Calculated properties

PET-OMAD-S (machine-learned potential) predicts that a neutral vacancy on the arsenic sublattice (site 2 of 4) in ordered GaAs0.8Sb0.2 (space group Cm, monoclinic) (30-atom supercell, elemental reference states) has a formation energy E_f of 2.92 eV. PBE0 gives an antimony dopant on a cadmium site (4-fold site) in AsBrCd2 (space group P3m1, trigonal) (substitution level 1/18) (remark: doubtful) a net μ_spin per cell of 1 μB. PET-OMat-S (machine-learned potential) gives the (010) surface of B27 titanium monosilicide (7.2 Å thick layer) an E_surf of 1.87 J m-2. GGA-PBEsol gives the (11-20) surface of Co3Ge2 (space group P-6m2, hexagonal) (7.8 Å thick layer) a work function of 4.92 eV. MS2 gives an arsenic dopant on an oxygen site (next to 2 Si) in ordered Ge0.25Si0.75O2 (space group P-4, tetragonal) (substitution level 1/16) a net μ_spin per cell of 1 μB and a maximum spin magnetic moment on a single atom of 0.322 μB. GGA-PBEsol gives a neutral O vacancy (12-fold site) in LaYO3 (space group P3m1) (30-atom cell, from the pure elements) a formation energy E_f of 6.39 eV. GGA-PBEsol gives the (11-20) surface of Ca2NCl (space group R-3m) (9.0 Å film) a CBM depth below vacuum of 1.77 eV. In the lab, TiO2 (rutile, P42/mnm) shows a density of 4.25 g/cm³. GGA-PBEsol gives TiO2 (space group Pnma) a cell length a of 5.910 angstrom, a b lattice parameter of 3.718 angstrom, a unit-cell edge length c of 9.008 angstrom, a density ρ of 2.679 g/cm^3, an average nearest-neighbour interatomic distance of 1.822 angstrom and a shortest interatomic distance of 1.767 angstrom. HSE predicts that the (010) surface of Ge3SiSn2 (space group Cm, monoclinic) (8.4 Å layer with hydrogen surface passivation) has a calculated smallest direct gap of 1.849 eV. GGA-PBEsol predicts that ScInN2 (space group Pmmn) has a lowest ω_opt(Γ) (< 0 if imaginary) of 113.2 cm⁻¹. optB86b-vdW gives AlCoCu (space group F-43m, cubic) (remark: doubtful: it includes the strain energy of another functional's geometry) a ΔH_f of 0.21 eV/atom. LDA gives BaPb3 (space group R-3m) a cell volume per atom of 31.3 Å^3/atom. SevenNet-0 (machine-learned potential) predicts that an oxygen dopant on a phosphorus site in NaCl-type indium phosphide (substitution level 1/16) has an energy of substitution of -1.82 eV. rev-vdW-DF2 predicts that a bismuth dopant on a tungsten site in MoSe3TeW (space group P3m1, trigonal) (substitution level 1/4) has a cell length a of 3.409 angstrom, a unit-cell edge length c of 13.47 angstrom, a mean dopant–neighbour distance over the 6 closest atoms of 2.921 angstrom and a per-atom volume change ΔV/V_0 of 4.326 %. GGA-PBE gives the (010) surface of GeNiPtSi (space group P2_1/m, monoclinic) (5.4 Å thick layer) an E_surf of 1.36 J m-2. MACE-MPA-0+D3(BJ) (machine-learned potential) gives In6SSe5 (space group Cm, monoclinic) a cell volume per atom of 29.6 Å^3/atom. GGA-PBEsol gives the (100) surface of ordered Ga0.5Al0.5P (space group P-4m2, tetragonal) (13.6 Å thick layer) a CBM depth below vacuum of 4.47 eV. EAM (force field) gives the (100) surface of ZrGa2-type Al2Ti (11.8 Å thick layer) an E_surf of 1.05 J m-2. LDA gives neutral interstitial molybdenum in Mo2Se8TaW (space group Pmm2, orthorhombic) (24-atom supercell, elemental reference states) (remark: doubtful: it includes the strain energy of another functional's geometry) a formation energy E_f of 4.27 eV. LDA predicts that a neutral vacancy on the phosphorus sublattice in chalcopyrite zinc germanium phosphide (32-atom supercell, elemental reference states) (remark: doubtful: it includes the strain energy of another functional's geometry) has a formation energy E_f of 2.28 eV. In experiments on PdSeS (alloy, Pbca), the band gap is 0.65 eV. HSE predicts that PdSeS (space group Pca21) (remark: doubtful: the k-points may have missed a band edge, or a crossing of bands) has a calculated band gap of 0.25 eV. GGA-PBE predicts that a neutral vacancy on the aluminum sublattice (next to 1 As and 3 Sb) in Al3AsPSb (space group P3m1, trigonal) (24-atom supercell) (remark: doubtful) has a net μ_spin per cell of 0.001 μB and a maximum spin magnetic moment on a single atom of 0.000 μB. Experiment gives BrCY (C2/m) a = 6.953 Å (on the paper's own axes). PBE+D3(BJ) predicts that BrCY (space group C2/m, monoclinic) has a cell length a of 6.922 angstrom, a b lattice parameter of 3.741 angstrom, a unit-cell edge length c of 9.887 angstrom, a density ρ of 4.760 g/cm^3, an average nearest-neighbour interatomic distance of 2.172 angstrom and an interaxial angle β in the conventional cell of 99.78 deg. MACE-MPA-0 (machine-learned potential) gives Sn substituting for In (site 4 of 5) in In5GaP3As3 (space group P3m1) (1 in 20) an energy of substitution of 0.76 eV. r²SCAN gives the (11-20) surface of Al2AsBi (space group R3m, rhombohedral) (8.6 Å thick layer) (remark: doubtful: it includes the strain energy of another functional's geometry) an E_surf of 0.52 J m-2. In the lab, PtSi (Pnma) shows a volume of 14.79 Å³/atom (diffraction). PET-OMAD-S (machine-learned potential) predicts that orthorhombic platinum silicide (space group Pnma, orthorhombic) has a cell volume per atom of 14.9 Å^3/atom. MACE-MPA-0 (machine-learned potential) gives the (0001) surface of In3Ni2 (space group P-3m1, trigonal) (15.9 Å thick layer) an E_surf of 0.89 J m-2. PBE+D3(BJ) predicts that AsPS6V2 (space group Cm, monoclinic) has a net magnetization of 0.40 μB/atom. HSE06@PBE predicts that the (11-20) surface of hexagonal yttrium oxysulfide (5.7 Å thick layer) has an ionization potential (IP) of 5.02 eV. GFN1-xTB (tight binding) predicts that Si4Ge3C (space group P-43m) has a mean density of states in a window of roughly ±0.4 eV centred on E_F of 0.168 states/eV per atom and a ΔE_mix vs. F-43m SiC and F-43m SiGe of 138.3 meV/atom. GGA-PBE predicts that the (110) surface of MoReS2Te2 (space group Imm2) (10.2 Å film) has a calculated band gap of 0.21 eV. GGA-PBE predicts that the (11-20) surface of Pb3SSeTe (space group P3m1, trigonal) (8.9 Å thick layer) has a CBM depth below vacuum of 3.55 eV.